Simulation summary

Task: estimate the HSE06@PBE result for the (10-10) surface of wurtzite ZnSe (space group P63mc) (6.9 Å film).
Answer: ionization energy 6.34 eV
As measured, ZnSe (F-43m) has an ionisation energy of 6.7 eV (approximate).

Task: estimate the r²SCAN result for the (110) surface of Mo (space group Im-3m) (17.9 Å film).
Answer: work function Φ 4.61 eV
In experiments on it, the work function is 4.95 eV ((110) face).

Q: What does GGA-PBE give for Al$_2$GaIn$_2$As$_5$ (space group R3m)?
A: The lowest zone-centre optic mode frequency (negative when imaginary) is 34.83 1/cm.

Q: What does r²SCAN give for a (010) film of LaNiC2 (about 9 Å thick (on the ordered crystal's own axes), with Si for the outermost C)?
A: The density of states N(E) averaged over approximately E$_F$ ± 0.2 eV is 0.370 states/eV per atom, the spin polarization ratio near the Fermi energy is 0.82 % and the max. atomic spin moment m$_s$ is 0.108 Bohr magnetons.

Q: What does GGA-PBE give for neutral interstitial thallium (Tl$_\text{i}$) in TlRbTe (space group Pnma) (24-atom supercell, referenced to the pure elements)?
A: The E$_f$ is 1.12 eV.

Task: estimate the PET-OMat-S (machine-learned potential) result for Ni$_2$CuCo$_3$Rh$_2$ (space group Fmm2).
Answer: ΔE$_f$ 0.08 eV per atom

Q: What does GGA-PBEsol give for Al$_2$Ti$_2$CN(010) (space group Imm2) (film thickness 8.3 Å)?
A: The surface formation energy is 1.30 J/m2.

Task: estimate the rev-vdW-DF2 result for sulfur-site arsenic (AsS) (site 4 of 4) in SnHfS$_4$ (space group P3m1) (6.25% As doping).
Answer: unit cell dimension a 3.642 angstrom, lattice parameter c 11.95 angstrom, average distance from the dopant site to its 3 nearest neighbors 2.735 angstrom and relative variation of the volume per atom 0.827 %

Q: What does GGA-PBEsol give for a neutral cadmium monovacancy (VCd) (next to 1 S and 3 Se) in Cd$_4$S$_2$SeTe (space group R3m) (32-atom simulation cell) (remark: doubtful)?
A: The M$_{tot}$ per cell is 0.103 Bohr magnetons and the max. atomic spin moment m$_s$ is 0.024 Bohr magnetons.

Task: estimate the GGA-PBE result for Cd$_2$P$_3$I (space group C2/c).
Answer: mean atomic volume 24.7 Å³ per atom
When Cd2P3I (Cc) is measured, the volume is 23.74 Å³/atom (diffraction).

Task: estimate the GGA-PBE result for PdTeSe(11$\bar{2}$0) (space group P3m1) (film thickness 9.7 Å).
Answer: work function Φ 4.54 eV

Task: estimate the GGA-PBEsol result for Al$_2$GaP$_2$As(010) (space group Imm2) (film thickness 5.9 Å).
Answer: E$_{vac}$ − E$_{CBM}$ 5.17 eV

Task: estimate the r²SCAN result for a neutral titanium monovacancy (VTi) (site 2 of 2) in Ti$_4$Zr$_3$N$_7$ (space group C2/m) (42-atom supercell, referenced to the pure elements).
Answer: E$_f$ 2.71 eV

Task: estimate the GGA-PBEsol result for β-GaInO$_3$(100) (film thickness 12.7 Å).
Answer: surface formation energy 0.50 J/m2

Task: estimate the GGA-PBEsol result for Mg2MnB6 (space group C2/m).
Answer: density of states N(E) averaged over approximately E$_F$ ± 0.2 eV 0.329 states/eV per atom, spin polarization ratio near the Fermi energy 1.46 % and max. atomic spin moment m$_s$ 2.330 Bohr magnetons

Task: estimate the GGA-PBEsol result for V$_2$Mn$_2$O$_7$ (space group C2/m).
Answer: max. atomic spin moment m$_s$ 3.682 Bohr magnetons
Experimentally, V2Mn2O7 (alpha, triclinic, P-1) has an ordered moment of 5.19 μB (single crystal, for Mn, 4 K, single-crystal neutron diffraction refinement).

Task: estimate the GGA-PBEsol result for AlCo(10$\bar{1}$0) (space group R$\bar{3}$m) (film thickness 6.2 Å).
Answer: avg. NN distance r$_{NN}$ 2.405 angstrom, film thickness measured between the outermost atomic centers 5.087 angstrom and separation of the closest pair of atoms 2.393 angstrom

Q: What does GGA-PBEsol give for a neutral antimony monovacancy (VSb) in CuMgSb (space group I$\bar{4}$m2) (biaxially strained by -1.5% in the (001) plane, cell of 24 atoms)?
A: The density of states N(E) averaged over approximately E$_F$ ± 0.4 eV is 0.173 states/eV per atom.

Task: estimate the rVV10 result for ε-CoSi(001) (film thickness 8.9 Å).
Answer: calculated band gap 0.00 eV

Task: estimate the GGA-PBEsol result for a neutral vacancy (VIr) in fcc Ir (27-atom simulation cell) (remark: doubtful: the average over energy may be far from the value at the Fermi level itself, and can even change the other way).
Answer: density of states N(E) averaged over approximately E$_F$ ± 0.4 eV 0.988 states/eV per atom

Q: What does LDA give for a neutral sulfur monovacancy (VS) (next to 1 Sn and 2 Zr) in SnTiZr$_2$S$_8$ (space group C2/m) (24-atom supercell, referenced to the pure elements) (remark: doubtful: it includes the strain energy of another functional's geometry)?
A: The E$_f$ is 1.57 eV.

Task: estimate the vdW-DF-cx result for a slab model of the (11$\bar{2}$0) surface of CuAl (roughly 8 Å in thickness, outermost Al sites occupied by Sn) (remark: doubtful).
Answer: density of states N(E) averaged over approximately E$_F$ ± 0.2 eV 0.340 states/eV per atom

Task: estimate the r2SCAN+SOC result for Ag$_2$Th(11$\bar{2}$0) (space group P6/mmm) (film thickness 12.0 Å) (remark: doubtful: it includes the strain energy of another functional's geometry).
Answer: surface formation energy 1.39 J/m2

Task: estimate the HSE06@PBE result for ordered Mg$_{0.5}$Zn$_{0.5}$Se(11$\bar{2}$0) (space group P3m1) (film thickness 8.2 Å).
Answer: calculated band gap 3.38 eV

Q: What does GGA-PBEsol give for the (11-20) surface of KTiS2 (space group R-3m) (5.5 Å film) (remark: doubtful: it includes the strain energy of another functional's geometry)?
A: The surface formation energy is 0.45 J/m2.

Task: estimate the GFN1-xTB (tight binding) result for In2Ga2AlAs4P (space group Cm).
Answer: VRH shear modulus G 24.45 GPa, E$_{VRH}$ 65.15 GPa and highest zone-center phonon frequency of the computed cell 366.2 1/cm

Task: estimate the PW91 result for selenium-site antimony (SbSe) (next to 2 Ta and 1 Zr) in a sheet of TaZrHfSe$_6$ (1 out of 18).
Answer: work function Φ 5.03 eV

Task: estimate the LDA result for a two-dimensional crystal of CdI2-type PtSe$_2$ (3 layers thick).
Answer: work function Φ 4.96 eV

Q: What does PBE0@PBE give for HP3-SiS$_2$(110) (film thickness 11.4 Å)?
A: The E$_{vac}$ − E$_{CBM}$ is 3.60 eV.

Task: estimate the r²SCAN result for HgCd$_2$SeTe$_2$(11$\bar{2}$0) (space group P3m1) (film thickness 6.8 Å).
Answer: ionization energy 5.50 eV

Task: estimate the LDA result for SnSi$_2$CGe$_2$ (space group Imm2).
Answer: mean atomic volume 18.3 Å³ per atom

Task: estimate the r²SCAN result for InPd$_2$Sb(100) (space group Pmn2$_1$) (film thickness 3.9 Å).
Answer: work function Φ 4.41 eV